Simulation summary

compound & space group & system & method & remark & result & observed \\
\hline
monoclinic C$_8$H$_6$O$_2$ & P2$_1$/c, monoclinic & - & rVV10 & - & volume per atom 9.9 Å³ per atom & - \\
triclinic C$_{16}$H$_{11}$ClO & P1, triclinic & - & CAM-B3LYP & - & computed bandgap energy 5.78 eV & - \\
hexagonal Mn$_2$CoN & P$\bar{6}$m2, hexagonal & - & DFT (r2SCAN) & doubtful: the run may have ended in a false, metastable or unconverged electronic or spin state & enthalpy of formation -0.02 eV/atom & - \\
trigonal CaSiSeO$_6$ & P312, trigonal & - & DFT-PBEsol & - & computed E$_g$ (direct) 3.273 eV & - \\
C18H10Cl2O2S2 & P-1 & -3.6% uniaxial strain along [100] & rVV10 & doubtful & hole eff. mass (directional harmonic avg.) 6.040 mₑ & - \\
orthorhombic Ca$_4$TeSF$_4$ & Cmmm, orthorhombic & uniaxially strained by +2.4% along [010] & AM05 & - & absorption edge at α = 10 μm⁻¹ 3.071 eV; reflectance R at λ = 589 nm 16.95 %; index of refraction n for 589 nm light 2.400; imaginary refractive index (589 nm) 0.000; index of refraction n for 193 nm light 1.516; imaginary refractive index (193 nm) 1.622 & - \\
Zn2InSb2 & Fmm2 & - & r2SCAN+SOC & - & volume per atom 25.7 Å³ per atom & - \\
monoclinic NaAgMnTe$_2$ & Cm, monoclinic & at 1 GPa & DFT-PBEsol & - & hole eff. mass (directional harmonic avg.) 0.311 mₑ; maximum local spin moment 4.042 μ_B & - \\
trigonal Co$_5$RhPt$_2$ & P3m1, trigonal & - & MACE-MPA-0 (machine-learned potential) & - & volume per atom 12.9 Å³ per atom & - \\
tetragonal AgAl$_2$S$_4$ & P$\bar{4}$2m, tetragonal & - & DFT (r2SCAN) & - & density of states within about 0.2 eV of the Fermi energy 0.614 states/eV per atom; G$_H$ 15.45 GPa; VRH-averaged elastic modulus E 41.64 GPa; c$_{11}$ 63.88 GPa; c$_{12}$ 52.85 GPa; c$_{13}$ 29.96 GPa & - \\
C6Cl4S4 & P21/c & +2.4% uniaxial strain along [001] & DD-r2SCANH & - & computed bandgap energy 3.21 eV & - \\
rhombohedral HgZn$_3$Se$_3$Te & R3m, rhombohedral & - & mBEEF & - & volume per atom 26.1 Å³ per atom & - \\
orthorhombic Zr$_2$Co$_2$Ni & Immm, orthorhombic & - & MACE-MPA-0 (machine-learned potential) & without LO-TO splitting & highest phonon wavenumber at q = 0 (without LO–TO splitting) 232 1/cm & - \\
rhombohedral HfWS$_3$Se & R3m, rhombohedral & constrained to the TiWS$_3$Se lattice & HSE06+D3(BJ) & - & density of states within about 0.2 eV of the Fermi energy 0.163 states/eV per atom & - \\
orthorhombic SrP$_6$ & Fddd, orthorhombic & at 2 GPa & DFT-PBEsol & - & longest Sr–neighbour distance in the first coordination sphere 3.177 angstrom; volumetric change -4.206 % & - \\
cubic Hf$_3$Pd & Pm$\bar{3}$n, cubic & - & DFT-PBEsol & without LO-TO splitting & highest phonon wavenumber at q = 0 (without LO–TO splitting) 204 1/cm & - \\
orthorhombic Mg$_3$HfTi$_2$Ni$_6$ & Cmmm, orthorhombic & - & MACE-MPA-0 (machine-learned potential) & - & G$_H$ 42.49 GPa; VRH-averaged elastic modulus E 110.0 GPa; polycrystalline Poisson's ratio ν (Hill average) 0.294; longitudinal sound velocity v$_l$ (polycrystalline) 4.739 km/s; polycrystalline transverse sound velocity 2.558 km/s; Debye temperature Θ$_D$ from the average sound velocity 345.4 K & - \\
Pb2AlTaO6 & P4/mmm & - & DFT (r2SCAN) & - & absorption edge at α = 10 μm⁻¹ 3.812 eV; reflectance R at λ = 589 nm 19.41 %; index of refraction n for 589 nm light 2.575; imaginary refractive index (589 nm) 0.001; index of refraction n for 193 nm light 2.347; imaginary refractive index (193 nm) 1.658 & - \\
rhombohedral Pb$_2$CdSnS$_4$ & R$\bar{3}$m, rhombohedral & - & DFT (LDA) & - & volume per atom 22.9 Å³ per atom & - \\
rhombohedral Ti$_2$Ni$_3$Rh$_3$ & R$\bar{3}$m, rhombohedral & - & DFT (r2SCAN) & - & enthalpy of formation -0.55 eV/atom & - \\
cubic ZrCo$_2$In & Fm$\bar{3}$m, cubic & - & OFR2 & - & volume per atom 14.9 Å³ per atom & - \\
Zr3S2Se2Te2 & P3m1 & - & DFT (LDA) & - & density of states within about 0.2 eV of the Fermi energy 0.480 states/eV per atom & - \\
monoclinic NbWGaC & Pm, monoclinic & - & LDA+SOC & - & density of states within about 0.2 eV of the Fermi energy 0.457 states/eV per atom & - \\
rhombohedral SnS$_2$ & R$\bar{3}$m, rhombohedral & +1% equibiaxial strain in (10$\bar{1}$0) & rev-vdW-DF2 & - & computed E$_g$ (direct) 1.475 eV & unstrained SnS2 (P-3m1): smallest direct gap 2.88 eV (optical measurement) \\